compound & symmetry & case & functional & remark & result & measured \\
\hline
trigonal InAuB$_{2}$C$_{2}$ & P$\bar{3}$m1, no. 164 & - & rVV10 & - & density of states within about 0.2 eV of the Fermi level 0.364 states/eV per atom & - \\
orthorhombic NbRhCoAg & Pmmm, no. 47 & +1% biaxial strain in the (001) plane & revTPSS & - & density of states within about 0.2 eV of the Fermi level 0.254 states/eV per atom; mean Fermi velocity 3.752 10⁵ m/s & - \\
tetragonal Co$_{3}$Ni$_{4}$Cu & P4mm, no. 99 & -2% uniaxial strain along [100] & PBE & - & density of states within about 0.2 eV of the Fermi level 1.211 states/eV per atom; spin polarisation near the Fermi level -72.44 %; largest spin moment on one atom 1.731 μB; energy relative to the unstrained cell 3.643 meV/atom; uniaxial stress, positive in tension -5.580 GPa & - \\
trigonal CoCuIn$_{3}$ & P3m1, no. 156 & - & SCAN & - & density of states within about 0.2 eV of the Fermi level 0.372 states/eV per atom & - \\
cubic Sc & Im$\bar{3}$m, no. 229 & - & SCAN & - & density of states within about 0.2 eV of the Fermi level 2.207 states/eV per atom; mean Fermi velocity 2.434 10⁵ m/s & - \\
hexagonal TaSnS$_{2}$Te$_{2}$ & P$\bar{6}$m2, no. 187 & - & PBE & - & density of states within about 0.2 eV of the Fermi level 0.535 states/eV per atom & - \\
Ta$_{2}$PdSe$_{6}$ & - & freestanding sheet, +1.6% uniaxial strain in its plane, at right angles to a shortest lattice vector, other dimensions held & PBEsol & - & density of states within about 0.2 eV of the Fermi level 0.161 states/eV per atom; energy relative to the unstrained cell 2.093 meV/atom; uniaxial stress, positive in tension 1.231 N/m & - \\
cubic MnS & Fm$\bar{3}$m, no. 225 & - & r2SCAN & not the ground state & density of states within about 0.2 eV of the Fermi level 0.275 states/eV per atom; mean Fermi velocity 5.358 10⁵ m/s; spin polarisation near the Fermi level 37.41 %; largest spin moment on one atom 4.285 μB & ordered moment = 4.54 μB (for Mn, at 4.2 K, by neutron diffraction) \\
cubic BiSb & F$\bar{4}$3m, no. 216 & - & MS2 & - & density of states within about 0.2 eV of the Fermi level 0.506 states/eV per atom; mean Fermi velocity 5.829 10⁵ m/s; energy relative to the P2/m structure 331.3 meV/atom & - \\
cubic Hg$_{2}$CuSn & Fm$\bar{3}$m, no. 225 & on the lattice of Rh2CuSn & PBEsol & - & density of states within about 0.2 eV of the Fermi level 0.423 states/eV per atom; mean Fermi velocity 10.98 10⁵ m/s & - \\
tetragonal Fe$_{5}$PtNi$_{4}$ & P4/mmm, no. 123 & - & PBEsol & - & density of states within about 0.2 eV of the Fermi level 0.652 states/eV per atom; spin polarisation near the Fermi level -44.33 %; largest spin moment on one atom 2.639 μB & - \\
TaPtS$_{4}$ & - & freestanding sheet, +1.5% biaxial strain in its plane & RPBE+SOC & - & density of states within about 0.2 eV of the Fermi level 0.569 states/eV per atom & - \\
HgSiCSe & - & sheet, +3% biaxial strain in its plane & PBE & - & density of states within about 0.2 eV of the Fermi level 0.381 states/eV per atom; energy relative to the unstrained cell 16.49 meV/atom; mean in-plane stress, positive in tension 2.835 N/m & - \\
Au4AgIn2Sn & Pmm2 & -2.25% uniaxial strain along [100] & r2SCAN & - & density of states within about 0.2 eV of the Fermi level 0.314 states/eV per atom; energy relative to the unstrained cell 1.185 meV/atom; uniaxial stress, positive in tension -0.666 GPa & - \\
monoclinic TiMoH & Cm, no. 8 & -1% uniaxial strain along [001] & PBEsol & - & density of states within about 0.2 eV of the Fermi level 0.727 states/eV per atom; mean Fermi velocity 3.552 10⁵ m/s; energy relative to the unstrained cell 0.615 meV/atom; uniaxial stress, positive in tension -1.699 GPa & - \\
orthorhombic Sn$_{2}$SbVO$_{6}$ & Pmm2, no. 25 & on the lattice of Sn2SbNbO6 & LDA & - & density of states within about 0.2 eV of the Fermi level 0.307 states/eV per atom; spin polarisation near the Fermi level 57.19 %; largest spin moment on one atom 0.512 μB & - \\
bcc In & - & +1% uniaxial strain along [111] & BLYP & - & density of states within about 0.2 eV of the Fermi level 0.529 states/eV per atom; mean Fermi velocity 12.12 10⁵ m/s; energy relative to the unstrained cell -0.306 meV/atom; uniaxial stress, positive in tension -0.160 GPa & - \\
delta-VN & - & on the lattice of TiN & PBEsol & doubtful: the cell's symmetry or starting geometry may have kept it from a lower structure & density of states within about 0.2 eV of the Fermi level 0.939 states/eV per atom; mean Fermi velocity 4.062 10⁵ m/s; shear modulus (Hill average) 133.1 GPa; Young's modulus (Hill average) 333.2 GPa; elastic constant C11 420.4 GPa; elastic constant C12 125.6 GPa & VN (Fm-3m): C11 = 533 GPa (film, line-focus acoustic microscopy), C12 = 135 GPa (film, line-focus acoustic microscopy); unstrained VN (NaCl type, Fm-3m): shear modulus = 142 GPa, Young's modulus = 357 GPa \\
trigonal InBN$_{2}$ & P$\bar{3}$m1, no. 164 & - & LDA & - & density of states within about 0.2 eV of the Fermi level 0.201 states/eV per atom & - \\
hexagonal Fe$_{5}$Ni & P$\bar{6}$m2, no. 187 & - & PBE & doubtful & density of states within about 0.2 eV of the Fermi level 1.343 states/eV per atom; spin polarisation near the Fermi level 14.23 %; largest spin moment on one atom 1.441 μB & - \\
LaMnCo & Imma & - & AM05 & - & density of states within about 0.2 eV of the Fermi level 0.951 states/eV per atom; spin polarisation near the Fermi level -16.61 %; largest spin moment on one atom 2.765 μB & - \\
orthorhombic TaVN$_{2}$ & Imm2, no. 44 & -1.5% uniaxial strain along [010] & PBE & doubtful & density of states within about 0.2 eV of the Fermi level 0.103 states/eV per atom & - \\
cubic SnP & Fm$\bar{3}$m, no. 225 & on the lattice of SnAs & LDA & - & density of states within about 0.2 eV of the Fermi level 0.335 states/eV per atom; mean Fermi velocity 13.61 10⁵ m/s & - \\
tetragonal Na$_{2}$PbNP & P4/mmm, no. 123 & - & PBE & - & density of states within about 0.2 eV of the Fermi level 1.084 states/eV per atom & - \\
Sr2NbTiO6 & P4/mmm & -2% uniaxial strain along [001] & PBE & - & density of states within about 0.2 eV of the Fermi level 0.207 states/eV per atom; energy relative to the unstrained cell 4.985 meV/atom; uniaxial stress, positive in tension -6.370 GPa & - \\
rhombohedral CSi$_{7}$ & R3, no. 146 & +1.6% biaxial strain in the (0001) plane, other dimensions held & PBE & - & density of states within about 0.2 eV of the Fermi level 0.115 states/eV per atom; energy relative to the unstrained cell 5.590 meV/atom; mean in-plane stress, positive in tension 3.379 GPa & - \\
AgFeOSe & R3m & - & SCAN & - & density of states within about 0.2 eV of the Fermi level 0.669 states/eV per atom; mean Fermi velocity 2.253 10⁵ m/s; spin polarisation near the Fermi level -56.90 %; largest spin moment on one atom 3.693 μB & - \\
trigonal ZrWC & P3m1, no. 156 & -1.5% biaxial strain in the (11-20) plane & MS2 & - & density of states within about 0.2 eV of the Fermi level 0.468 states/eV per atom; mean Fermi velocity 2.245 10⁵ m/s & - \\
orthorhombic Cu$_{3}$AsP$_{2}$Cl$_{2}$ & Fmm2, no. 42 & at 3 GPa & PBE+U & - & density of states within about 0.2 eV of the Fermi level 0.305 states/eV per atom & - \\
Fe2CoPt & Immm & - & LDA & - & density of states within about 0.2 eV of the Fermi level 1.098 states/eV per atom; mean Fermi velocity 2.667 10⁵ m/s; spin polarisation near the Fermi level -66.98 %; largest spin moment on one atom 2.712 μB & - \\
trigonal NaGaSSe & P3m1, no. 156 & - & PBE+D3(BJ) & - & density of states within about 0.2 eV of the Fermi level 0.586 states/eV per atom & - \\
monoclinic AgCu$_{4}$Al$_{5}$ & C2/m, no. 12 & - & PBEsol+D3 & - & density of states within about 0.2 eV of the Fermi level 0.207 states/eV per atom & - \\